First-principles data

Calculations on TaWCo₆ in P-6m2, #187 with RPBE yield a D(E) averaged from about 0.2 eV below to about 0.2 eV above EF of 0.964 states/eV per atom. With DFT-PBE, we obtain for MgCd₂Se₃ in P6₃mc, #186 a Voigt–Reuss–Hill shear modulus of 14.94 GPa, a VRH Young's modulus of 40.34 GPa, a C11 of 66.22 GPa, a C12 of 37.49 GPa and a C13 of 31.03 GPa. Calculations on PbSb in P-6m2, #187 with DFT-PBE yield a mean atomic volume of 30 Å3/atom. With r2SCAN+rVV10, we obtain for CdHgBiCl in P3m1, #156 (at 0.5 GPa) a D(E) averaged from about 0.2 eV below to about 0.2 eV above EF of 0.238 states/eV per atom. Calculations on RuIr₂NbO₈ in Cmm2, #35 (-1.6% uniaxial strain along [001]) with DFT-PBE yield a D(E) averaged from about 0.4 eV below to about 0.4 eV above EF of 0.459 states/eV per atom, a maximum spin magnetic moment on a single atom of 0.000 μB, an energy relative to the unstrained structure of 2.191 meV/atom and a stress along the uniaxial loading direction (positive for tension) of -3.959 GPa. Calculations on Ge₃C in C2/m, #12 with PET-OMat-S (machine-learned potential) yield a Voigt–Reuss–Hill shear modulus of 62.06 GPa, a VRH Young's modulus of 151.9 GPa, a Poisson's ratio νH in the Hill approximation of 0.224, a polycrystalline longitudinal elastic wave velocity vl of 5.626 km s⁻¹, a vt (polycrystal) of 3.357 km s⁻¹ and a Debye temperature (elastic) of 427.5 K. With DFT (r2SCAN), we obtain for a sheet of ScNbSe6 (remark: doubtful) a work function φ of 5.6 eV. Calculations on Ti₃Ag in Pm-3m, #221 with WC yield a density of states at the Fermi energy of 2.196 states/eV per atom and a mean Fermi speed of 1.538 10⁵ m/s. With Stillinger-Weber (force field), we obtain for Hg3SSeTe in P3m1 (remark: without LO-TO splitting) a top zone-centre optical mode of 329 cm⁻¹. Calculations on TiWO5 in Pmc21 with DFT-PBE (remark: doubtful) yield a me* of 1.48 mₑ. With PET-OMat-S (machine-learned potential), we obtain for Al₅N₃As₂ in I-4m2, #119 a C44 of 72.35 GPa, a Poisson's ratio νH in the Hill approximation of 0.317, a Vickers hardness predicted by an empirical model of 7.483 GPa, a polycrystalline longitudinal elastic wave velocity vl of 7.089 km s⁻¹, a vt (polycrystal) of 3.668 km s⁻¹ and a Debye temperature (elastic) of 498.7 K. Calculations on W6PdZn in P4/mmm with PET-OMAD-S (machine-learned potential) yield a C44 of 168.8 GPa. With PBE+D3(BJ), we obtain for GeSi₄C₇ in P-6, #174 (+1.5% shear strain between [11-20] and [1-100]) (remark: doubtful: the gap is so narrow that the bands may be inverted) a harmonic mean of the directional hole effective masses of 0.146 mₑ. With DFT-PBE, we obtain for ordered In₀.₈Ga₀.₂Sb in R3m, #160 (remark: doubtful) a D(E) averaged from about 0.2 eV below to about 0.2 eV above EF of 0.033 states/eV per atom. With DFT (r2SCAN), we obtain for HfZrSiGeO₈ in I-4m2, #119 (+2.4% biaxial strain in the (001) plane) a harmonic mean of the directional hole effective masses of 2.496 mₑ. In experiments on unstrained VO2 (P42/mnm), the volume is 9.77 Å³/atom (diffraction). With DFT-PBEsol, we obtain for rutile VO₂ in P4₂/mnm, #136 (+1% uniaxial strain along [100]) a mean atomic volume of 10 Å3/atom. With DFT (LDA), we obtain for 1T-HfS₂ in P-3m1, #164 a lowest zone-centre optic mode frequency (negative when imaginary) of 155.8 cm⁻¹. With DFT-PBEsol, we obtain for Sr2MgWO6 in I4/m (+1.6% uniaxial strain along [001]) a mean atomic volume of 12 Å3/atom. Calculations on ordered Cd₀.₅Zn₀.₅O in P3m1, #156 (+1.5% uniaxial strain along [0001]) with DFT-PBEsol yield an a of 3.364 angstrom, a length of lattice vector c of 17.12 angstrom, a volumetric mass density of 6.228 g/cm^3, a mean nearest-neighbor separation of 2.052 angstrom, a d_min(Zn–first shell) of 1.944 angstrom and a maximum distance from Zn to its first-shell neighbors of 2.033 angstrom. Calculations on calcite-type FeCO₃ with DFT (r2SCAN) yield a net magnetization of 0.8 Bohr magnetons per atom. Calculations on SnSi₄C₂Ge₃ in Cm, #8 (-2% biaxial strain in the (001) plane) with GFN1-xTB (tight binding) yield a D(E) averaged from about 0.2 eV below to about 0.2 eV above EF of 0.073 states/eV per atom, an energy relative to the unstrained structure of 8.143 meV/atom and a ⟨σ∥⟩ (tension positive) of -3.519 GPa. With DFT-PBE, we obtain for Sr₂HfSnO₆ in I4/m, #87 (-3% uniaxial strain along [110], other dimensions held) an energy relative to the unstrained structure of 11.43 meV/atom and a stress along the uniaxial loading direction (positive for tension) of -8.797 GPa. With DFT (LDA), we obtain for Sn₃MoS₂Se₆ in P3m1, #156 a calculated electronic band gap of 0.0 eV. Calculations on Fe2CoNi in P2/m with DFT-PBEsol yield a mean atomic volume of 11 Å3/atom. When HfSi (Pnma) is measured, the formation enthalpy is -142 kJ/mol (298 K). With DFT-PBEsol, we obtain for FeB-type HfSi a formation enthalpy of -0.9 eV per atom. Calculations on ordered Hf₀.₅Zr₀.₅N in P-6m2, #187 with DFT-PBEsol yield a D(E) averaged from about 0.2 eV below to about 0.2 eV above EF of 0.258 states/eV per atom, a Voigt–Reuss–Hill shear modulus of 165.0 GPa, a VRH Young's modulus of 412.6 GPa, a C11 of 529.5 GPa, a C12 of 153.3 GPa and a C13 of 136.7 GPa. Calculations on ZrCl₄ in P2/c, #13 (-3% uniaxial strain along [100]) with HSE06@PBE yield a calculated electronic band gap of 5.2 eV. Calculations on Bi₃Ta₂N₃O₄ in I-4m2, #119 with DFT (r2SCAN) yield a formation enthalpy of -1.0 eV per atom. Calculations on Cd₂ZnN₂ in I4/mmm, #139 (+1.5% uniaxial strain along [110]) with DFT-PBEsol yield an average transverse strain of -0.548 %. In the lab, MgS (Fm-3m) shows a volume of 17.61 Å³/atom (diffraction). With DFT (r2SCAN), we obtain for rock-salt MgS in Fm-3m a mean atomic volume of 18 Å3/atom. With PBE+D3(BJ), we obtain for Cu₂ZnSnO₄ in P4mm, #99 (at 2 GPa) a mean atomic volume of 13 Å3/atom. With DFT-PBE, we obtain for Ta2NbWC3 in R3m (at 10 GPa) a D(E) averaged from about 0.2 eV below to about 0.2 eV above EF of 0.217 states/eV per atom.